Computed values

Compound; Symmetry; Case; Theory; Remark; Result; observed
indium arsenate (InAsO4); I-4, No. 82; -; hybrid DFT (HSE06); -; computed direct gap E_g^dir 4.90 eV; -
YZn2; Imma; -; PBEsol, at 300 K with vibrations; -; finite-temperature volume V at 300 K (DFT-PBEsol, vibrations included) 19.39 Å3/atom; -
BaP3; C2/m, No. 12; -; DFT (r2SCAN); -; optical permittivity ε_opt 8.86; -
Zn4SbPI2; Pc; -; r2SCAN+rVV10; -; "density 4.98 g/cc; formation energy with respect to competing phases 30 meV/atom; E_coh 2.32 eV atom⁻¹"; -
TlPb2Nb3O10; Pmc2_1, No. 26; -; DFT (r2SCAN); -; "density 7.31 g/cc; formation energy with respect to competing phases 16 meV/atom; E_coh 5.81 eV atom⁻¹"; -
K2NiP2; Cmcm, No. 63; -; r2SCAN, of the electrons alone, at long wavelengths; -; "refractive index anisotropy (Δn) 0.917; real part of the refractive index 2.721"; -
rock-salt barium selenide; -; -; r2SCAN+rVV10; -; "largest principal effective mass of holes 0.78 m0; energy separation to the next band at the valence band maximum 0.00 eV; minimum interband spacing to the next-higher band over near-edge electron states 3.38 eV; smallest separation ΔE_min to the next band for near-edge hole states 0.00 eV; energy of the lowest opposite-spin conduction state above the conduction band minimum 0.00 eV; magnitude of the exchange splitting of the valence band edge 0.00 eV"; -
TiTaH4; I41/amd; -; DFT (PBEsol); -; "mean linear thermal expansion coefficient at 300 K (full QHA, PBEsol) 5.3 ×10⁻⁶ K⁻¹; fraction of the positive thermal expansion canceled by negative-Grüneisen modes at 300 K (PBEsol) 0.0 %"; -
Na3Hg6Sn4F23; P1, No. 1; -; an independent-particle absorption spectrum (r2SCAN, shifted to HSE06's gap); -; "birefringence at a wavelength of 589 nm 0.577; refractive index at a wavelength of 589 nm 1.83; computed offset of the absorption edge above E_g 0.18 eV"; -
Bi2HgSe2Cl4; C2/m, No. 12; -; DFT (r2SCAN); without LO-TO splitting; highest Γ-point phonon frequency 251 1/cm; -
hexagonal ditantalum nitride; P-31m, No. 162; wavelength: 633, thickness: 10; PBEsol, for the best-conducting or the mean polarisation; -; lowest plasmon resonance energy (max-conductivity or avg. polarization) 22.50 eV; -
RbAgSb2Te4; R-3m, No. 166; -; r2SCAN+rVV10; -; computed E_g 0.59 eV; -
Sr3Ge2N2; P21/m; -; DFT (PBEsol); -; "density 4.77 g/cc; DOS(E_F) 0.16 per eV per atom"; -
Ni2IrZnN; P4/mmm, No. 123; -; DFT (r2SCAN); -; computed E_g 0.00 eV; -
SrCaAl4Se8; P422; -; G₀W₀@r2SCAN; -; "one-shot GW gap E_g to which the spectrum is adjusted 4.71 eV; one-shot GW band gap 4.71 eV"; -
Be2ThB2O7; Pnma, No. 62; -; DFT (r2SCAN); without LO-TO splitting; highest Γ-point phonon frequency 1202 1/cm; -
Rb2TlLuF6; Fm-3m, No. 225; -; DFT (r2SCAN); -; "density 5.19 g/cc; formation energy with respect to competing phases 71 meV/atom; E_coh 4.59 eV atom⁻¹"; -
Li2MgCl4; Pc, No. 7; -; DFT (r2SCAN); without LO-TO splitting; highest Γ-point phonon frequency 382 1/cm; -
SrTiN2; I-42d, No. 122; -; hybrid DFT (HSE06); -; computed E_g 3.63 eV; SrTiN2 (P4/nmm): band gap = 1.63 eV (polycrystal, optical absorption edge)
LiBeN; P63/mmc; -; r2SCAN+rVV10; -; "density 2.17 g/cc; E_coh 4.42 eV atom⁻¹"; -
Li2ThCl6; C2/m, No. 12; -; r2SCAN+rVV10; -; ΔH_f -2.33 eV atom⁻¹; -
ZrIBr; P-3m1; temperature: 300; Boltzmann equation in r2SCAN+rVV10; -; average lattice thermal conductivity at 300 K from the Boltzmann transport equation with r2SCAN 10.52 W/m·K; -
Cs2Na3TaO5; C2/c, No. 15; -; hybrid DFT (HSE06); -; "computed direct gap E_g^dir 4.95 eV; bandgap calculated with spin–orbit coupling (SOC) 4.93 eV"; -
α-bismuth monobromide; -; -; r2SCAN+rVV10; -; "largest principal effective mass of holes 2.59 m0; energy separation to the next band at the valence band maximum 0.10 eV; minimum interband spacing to the next-higher band over near-edge electron states 0.01 eV; smallest separation ΔE_min to the next band for near-edge hole states 0.03 eV"; -
Ga4As2Se3; Imm2, No. 44; -; hybrid DFT (HSE06); -; volume 24.6 Å3/atom; -
HoCu3Cl6; R3, No. 146; -; hybrid DFT (HSE06); 4f levels left out; computed direct gap E_g^dir 4.41 eV; -
BaAuIn3; I4mm, No. 107; -; r2SCAN+rVV10; -; "density 8.26 g/cc; formation energy with respect to competing phases -21 meV/atom; E_coh 3.41 eV atom⁻¹; DOS(E_F) 0.37 per eV per atom"; -
calcium metaniobate (CaNb2O6); C2/m, No. 12; -; r2SCAN+rVV10; -; magnetization M 0.00 μ_B/atom; -
RbTaO2(OH)2; Ama2, No. 40; -; DFT (r2SCAN); -; ΔH_f -2.13 eV atom⁻¹; -
BaIr2B2; I4/mmm, No. 139; -; r2SCAN+rVV10; -; volume 17.5 Å3/atom; -
NbSeS; P6_3mc, No. 186; -; DFT (PBEsol); -; magnetization M 0.00 μ_B/atom; -
RaHfSeS2; Ima2, No. 46; -; r2SCAN+rVV10; -; "lowest optical phonon frequency at Γ -34 1/cm; highest zone-centre vibrational frequency including the LO shift 426 1/cm"; -